Computed values

the study of doping limits (r²SCAN+rVV10, against HSE06's band edges) gives Ga4GeSb2Se (I-4) a p-type pinning energy relative to the VBM of 0.03 eV and an n-type doping limit below the conduction band minimum of 0.41 eV.
RPBE predicts that the (112) surface plane of Fe3Ga2Mn3 (P-4m2) (slab: large) has a H adsorption energy (RPBE) of -0.73 eV.
DFT-r2SCAN predicts that Hf5Ge3B (P63/mcm) has a ρ of 12.00 g cm⁻³, an energy relative to the most stable decomposition products of 10 meV atom⁻¹, a cohesion energy of 6.32 eV per atom and a DOS at EF of 0.53 per eV per atom.
DFT-r2SCAN gives Pd72PtSi23 (P1) a V/N of 14.6 Å³ per atom.
r²SCAN+rVV10, from the elastic constants predicts that Cu2GaAlTe4 (I-4) has a longitudinal sound velocity vl (polycrystalline average) of 4.10 km/s, a polycrystalline shear wave velocity vs of 2.21 km/s and an elastic Debye temperature of 243 K.
As measured, La2NiO6Ti (P21/c) has an ordered moment of 2.05 μB (for Ni, 1.5 K, neutron powder diffraction). r²SCAN+U predicts that double perovskite La2NiO6Ti has a largest atomic magnetic moment of 1.69 μ_B, a Js of 0.00 T and an energy advantage of parallel spin alignment over the best alternative arrangement of -6 meV per magnetic atom.
r²SCAN+rVV10 gives In2KSb2 (P63/mmc) a formation energy of -0.32 eV per atom.
r²SCAN+rVV10 predicts that C7Nb10 (C2/m) has a compression modulus of 242 GPa.
r²SCAN+rVV10 predicts that Bi8Ga15P8Zr (C2) (remark: the magnetic order is undecided) has a largest atomic magnetic moment of 0.42 μ_B, a Js of 0.01 T and an energy advantage of parallel spin alignment over the best alternative arrangement of 0.0 meV per magnetic atom.
DFT-r2SCAN gives the (110) surface plane of Cu2InMg6 (Immm) a surface energy γ of 0.82 J m-2.
r²SCAN+rVV10 predicts that the (11-20) surface plane of InMo3Te3 (P63/m) has a surface energy γ of 0.30 J m-2.
In the lab, Ba3SrTa2O9 (P63/mmc) shows a volume of 16.34 Å³/atom (diffraction). DFT-r2SCAN predicts that Ba3SrTa2O9 (P-3m1) has a V/N of 15.5 Å³ per atom.
DFT-r2SCAN predicts that B4CaHfRu6 (Pmmm) has a compression modulus of 238 GPa.
DFT-HSE06 predicts that hexagonal antiperovskite Ba3SbN (P63/mmc) has a computed direct band gap of 1.48 eV and a computed SOC-corrected band gap of 1.35 eV.
r²SCAN+rVV10 predicts that Sb3Tl3Y10 (P-62m) (remark: the magnetic order is undecided) has a total magnetic moment per atom of 0.09 Bohr magnetons per atom.
a search for surface states (r²SCAN+rVV10) predicts that defect chalcopyrite Al2CdTe4 (remark: may differ on a face or cut of like energy) has a computed extension of empty surface states into the gap from the conduction band edge of 0.00 eV, a computed extension of filled surface states into the gap from the valence band edge of 0.65 eV and a computed energy range of the band gap covered by surface states of 0.65 eV.
r²SCAN+D4 predicts that Sb3AsTe6 (P21/m) has a barrier height for layer gliding of 18.41 meV Å⁻².
DFT-r2SCAN predicts that the (02-21) surface of NaCaAlF6 (P321) (remark: perhaps lowered by a distortion) has a surface energy γ of 0.70 J m-2.
DFT-PBEsol predicts that the (10-1) surface plane of Bi4Sb2Zn3 (P-1) (remark: perhaps lowered by a distortion) has a surface energy γ of 0.37 J m-2.
Experimentally, Cu3TaSe4 (P-43m) has a band gap of 2.36 eV (powder, optical measurement). DFT-HSE06 predicts that sulvanite-type copper tantalum selenide has a computed energy gap of 2.44 eV.
DFT-r2SCAN gives the (100) surface of Sr3Ta4O12 (Im-3) a surface energy γ of 1.25 J m-2.
DFT-r2SCAN gives BiY2 (I4/mmm) a ρ of 7.19 g cm⁻³, an energy relative to the most stable decomposition products of 30 meV atom⁻¹, a cohesion energy of 4.25 eV per atom and a DOS at EF of 0.79 per eV per atom.
r²SCAN+rVV10 gives the (100) surface plane of Ag2CdGeSe2Te2 (C2) a surface energy γ of 0.33 J m-2.
DFT-r2SCAN predicts that pyrochlore gadolinium ruthenate has a G of 92 GPa and an E of 240 GPa.